Calculated properties

We ran r2SCAN on Mg18Zn8TiO27 (space group R-3m) and found that its formation enthalpy is -2.5 eV/atom. We ran RPBE on the (101̄0) surface of V₄Al₂CN (space group P3̄m1, trigonal) and found that its ΔE_ads of undissociated CO at the RPBE level is -1.23 eV. We ran r²SCAN+rVV10 on the (0001) surface of InGe₂SbTe₅ (space group P3m1, trigonal) and found that its surface energy per unit area is 0.2 J/m2. We ran r2SCAN on the (100) surface of ZnAl₂O₄ spinel and found that its ionization potential (IP) is 6.1 eV. We ran r2SCAN on Ti2GaN (space group P63/mmc) (species: N2) and found that its average energy required to remove all N₂ is 7.85 eV per molecule and its theoretical gravimetric N₂ release capacity is 7.8 %. We ran r2SCAN on Ca₂MnPt₂ (space group Immm, orthorhombic) and found that its volumetric mass density is 8.13 g/cm³, its ΔE vs. competing phases is -21 meV per atom, its cohesive energy E_c is 4.61 eV/atom and its D(E_F) is 0.47 per eV per atom. When In₃CrO₆ (space group Ia3̄, cubic) is calculated with r²SCAN+U+rVV10, the largest atom-resolved magnetic moment is 2.50 Bohr magnetons, the magnetisation μ_0M is 0.00 T and the energetic preference for ferromagnetism over the lowest-lying alternative ordering is -3 meV per magnetic atom. We ran r²SCAN+rVV10 on the (100) surface of Hg2CdSeS2 (space group Cmc21) and found that its surface energy per unit area is 0.3 J/m2. We ran r2SCAN on Hf₃Pd₃Al₂ (space group Cmcm, orthorhombic) and found that its net magnetization is 0.0 Bohr magnetons per atom. When Li₂Ni₂N (space group P4/mmm, tetragonal) is calculated with r2SCAN, the Wulff shape elongation is 1, the Wulff shape flatness is 1.15, the fraction of the Wulff shape covered by the predominant {hkl} family is 39 %, the surface energy weighted by Wulff facet area fractions is 1.13 J/m2, the nanoparticle formation energy (size 5 nm) is -0.172 eV/atom and the area fraction of {001} facets in the Wulff shape is 28.3 %. We ran a fit to the RPA's screening (on r²SCAN's bands) on BaV₂O₆ (space group C222, orthorhombic) and found that its screening wave vector is 1.32 Å⁻¹. When Y₁₇BiIr₆O₃₆ (space group P1, triclinic) is calculated with r²SCANh, the atomic volume is 14 A^3/atom. When Sr₃Ga₂O₆ (space group P2₁, monoclinic) is calculated with r²SCAN+rVV10, the electron DOS mass is 0.40 mₑ, the DOS effective mass m_d* for holes is 11.80 mₑ, the minimum CB to CB+1 separation ΔE_min around the CBM is 1.44 eV, the minimum directional electron effective mass is 0.39 mₑ, the heaviest principal electron mass is 0.43 mₑ and the energy separation between the CBM and the opposite-spin conduction band edge is 0.00 eV. When Ca₂Al₂Ge₃ (space group C2/m, monoclinic) is calculated with r2SCAN, the B_0 is 53 GPa. When CeFe₆Ga₆ (space group Immm, orthorhombic) is calculated with r2SCAN, the B_0 is 109 GPa. We ran r²SCAN+U on the (101̄2) surface of BaVTeO₆ (space group P3̄1c, trigonal) (on: anion) and found that its CH₃ adsorption energy at an anion site is -0.09 eV. When the (011) surface of KNd2NbO6 (space group P21/c) (another cut) is calculated with r2SCAN (remark: may be polar), the surface energy per unit area is 1.1 J/m2. We ran r²SCAN+rVV10 on PbCuAsO₄ (space group P1̄, triclinic) and found that its net magnetization is 0.0 Bohr magnetons per atom. When BiInO₂ (space group P6₃/mmc, hexagonal) is calculated with r²SCAN+rVV10, the volumetric mass density is 8.90 g/cm³, the ΔE vs. competing phases is 59 meV per atom, the cohesive energy E_c is 4.14 eV/atom and the D(E_F) is 0.13 per eV per atom. When Fe2GaO2(BO3) (space group Pbam) is calculated with r²SCAN+U, the atomic volume is 10 A^3/atom. When YbCuAl₂ (space group R3̄m, rhombohedral) is calculated with r2SCAN, the formation enthalpy is -0.4 eV/atom. We ran r2SCAN on Ta18GaGe11 (space group C2) (no spin) and found that its volumetric mass density is 13.88 g/cm³, its cohesive energy E_c is 6.63 eV/atom and its D(E_F) is 0.542 per eV per atom. When ScWO4 (space group P-1) is calculated with HSE06+D3, the calculated bandgap is 2.1 eV. We ran HSE06+D3 on AgCdInS₃ (space group Cm, monoclinic) and found that its net magnetization is 0.0 Bohr magnetons per atom. In experiments on Ta2O5 (Amm2), the band gap is 4.0 eV (powder, diffuse reflectance). In experiments on Ta2O5 (phase not stated), the density is 8.2 g/cm³ (printed as specific gravity). When Ta₂O₅ (space group Pmmn, orthorhombic) is calculated with HSE06, the calculated lowest direct bandgap is 4.58 eV, the volumetric mass density is 7.61 g/cm³ and the ΔE vs. competing phases is -114 meV per atom. When YMnTeO6 (space group C2/c) is calculated with r²SCAN+U, the B_0 is 151 GPa. We ran r2SCAN on RbPd₃O₆ (space group C2/m, monoclinic) and found that its formation enthalpy is -0.7 eV/atom. When TmMnGe (space group P6̄2m, hexagonal) is calculated with r2SCAN, the volumetric mass density is 8.60 g/cm³, the ΔE vs. competing phases is 13 meV per atom and the D(E_F) is 0.71 per eV per atom. When the (130) surface of Ta4AlC2 (space group Cmcm) is calculated with RPBE, the RPBE-calculated hydrogen adsorption energy ΔE_H* is -0.98 eV. We ran r²SCAN+rVV10 on LiSbSe₂ (space group Pnma, orthorhombic) and found that its B_0 is 31 GPa. We ran HSE06 on KMgBO₃ (space group P2₁3, cubic) and found that its calculated lowest direct bandgap is 6.37 eV. When the (001) surface of MnNi₄Ga₃ (space group P4/mmm, tetragonal) is calculated with r2SCAN, the surface energy per unit area is 1.9 J/m2.